According to PET-OMat-S (machine-learned potential), NbW<sub>2</sub>Ge<sub>3</sub>Si<sub>3</sub> (I4mm, no. 107) has an incompressibility of 173 GPa.
As measured, NbS2 (3-layer polytype, R3m) has a bulk modulus of 57 GPa (powder X-ray diffraction in a diamond anvil cell to 14 GPa). According to vdW-DF-cx, NbS<sub>2</sub> (P-3m1, no. 164) (keeping the PtS<sub>2</sub> lattice) has an incompressibility of 104 GPa.
At the SevenNet-l3i5 (machine-learned potential) level, Zr<sub>2</sub>TiSiO<sub>8</sub> (I-4m2, no. 119) shows an incompressibility of 195 GPa.
At the PET-OMat-S (machine-learned potential) level, InGa3Sb4 (I-42m) (I-42m order) shows an incompressibility of 42 GPa.
At the PET-OMat-S (machine-learned potential) level, TlLuTe2 (R-3m) shows an incompressibility of 31 GPa.
According to SevenNet-l3i5 (machine-learned potential), L12 Ag3Au (Pm-3m) has an incompressibility of 105 GPa.
According to MACE-MPA-0 (machine-learned potential), In2Ga3P5 (R3m) has an incompressibility of 72 GPa.
According to r2SCAN, PtAu (Pm-3m, no. 221) has an incompressibility of 201 GPa.
At the PBEsol level, CdS<sub>2</sub> (Pa-3, no. 205) (keeping the ZnS<sub>2</sub> lattice) shows an incompressibility of 169 GPa.
At the PET-OMat-S (machine-learned potential) level, MgCdNi<sub>4</sub>O<sub>8</sub> (I-4m2, no. 119) shows an incompressibility of 129 GPa.
Experiment gives HgS (P3221) a bulk modulus of 19.4 GPa (powder, high-pressure X-ray diffraction to 20 GPa). According to SevenNet-0+D3(BJ) (machine-learned potential), beta-HgS has an incompressibility of 53 GPa.
At the GFN1-xTB (tight binding) level, CSi7 (I-42m) shows an incompressibility of 108 GPa.
At the PBEsol level, ReMoO<sub>6</sub> (P4mm, no. 99) shows an incompressibility of 219 GPa.
According to PET-OMat-S (machine-learned potential), V<sub>2</sub>TaWC<sub>4</sub> (C2/m, no. 12) has an incompressibility of 292 GPa.
At the PET-OMat-S (machine-learned potential) level, ScSe (Fm-3m, no. 225) (keeping the ScS lattice) shows an incompressibility of 145 GPa.
At the RPBE level, VNbC<sub>2</sub> (P4/mmm, no. 123) shows an incompressibility of 285 GPa.
At the PET-OMat-S (machine-learned potential) level, AgVTe<sub>2</sub> (R-3m, no. 166) (remark: not the ground state) shows an incompressibility of 50 GPa.
At the PBEsol level, Zn<sub>4</sub>S<sub>3</sub>Te (P3m1, no. 156) shows an incompressibility of 68 GPa.
When LaB6 (Pm-3m) is measured, the bulk modulus is 173 GPa (CaB6 type). According to MACE-MPA-0 (machine-learned potential), LaB<sub>6</sub> (Pm-3m, no. 221) has an incompressibility of 202 GPa.
Measurements on AuZn (Pm-3m) find a bulk modulus of 138.4 GPa (single crystal, from measured elastic constants). According to PET-OMAD-S (machine-learned potential), B2 AuZn (Pm-3m) has an incompressibility of 130 GPa.
When NbN (hexagonal epsilon-NbN, P63/mmc) is measured, the bulk modulus is 373.3 GPa (ceramic, 300 K, ultrasonic interferometry). At the PBE level, delta′-NbN (P6<sub>3</sub>/mmc, no. 194) shows an incompressibility of 306 GPa.
At the SevenNet-l3i5 (machine-learned potential) level, Mg3ZnO4 (Cmmm) shows an incompressibility of 152 GPa.
At the SevenNet-l3i5 (machine-learned potential) level, CoAl<sub>3</sub> (Pm-3m, no. 221) shows an incompressibility of 128 GPa.
When Ag (Fm-3m) is measured, the bulk modulus is 103.6 GPa (single crystal, from (C11+2C12)/3, ultrasonic). At the PBE level, Ag (Fm-3m) shows an incompressibility of 92 GPa.
At the EAM (force field) level, Fe<sub>3</sub>Pd<sub>4</sub>Pt (I4/mmm, no. 139) shows an incompressibility of 184 GPa.
According to MACE-MPA-0 (machine-learned potential), YScP<sub>2</sub> (P4/mmm, no. 123) has an incompressibility of 95 GPa.
Experiment gives AlP (F-43m) a bulk modulus of 95 GPa. According to RPBE, rock-salt AlP (Fm-3m, no. 225) has an incompressibility of 99 GPa.
According to PBE, Cu<sub>2</sub>InAlO<sub>4</sub> (P-3m1, no. 164) has an incompressibility of 144 GPa.
At the MACE-MPA-0 (machine-learned potential) level, Ca₂CuO₄Sb (No. 123) shows an incompressibility of 92 GPa.
As measured, ScN (Fm-3m) has a bulk modulus of 221 GPa (powder, synchrotron XRD in a diamond anvil cell to 53.9 GPa). According to SevenNet-l3i5 (machine-learned potential), ScN (Fm-3m) (on the lattice of TiN) has an incompressibility of 423 GPa.
At the PBEsol level, HfTa<sub>3</sub>C<sub>4</sub> (Pm-3m, no. 221) shows an incompressibility of 322 GPa.
According to MACE-MPA-0+D3(BJ) (machine-learned potential), GeZr<sub>3</sub>O<sub>8</sub> (C222, no. 21) has an incompressibility of 161 GPa.